Simulation summary

formula & space group & case & method & volume [Å³/atom] & measured \\
\hline
ordered Hf0.5Ti0.5N & #5 & (001) in-plane biaxial strain of +1.2% & DFT-PBEsol & 11 & - \\
SiO2 & #74 & (100) in-plane biaxial strain of -0.8% & Tersoff (force field) & 20 & unstrained SiO2 (P3121): volume 12.58 Å³/atom (diffraction) \\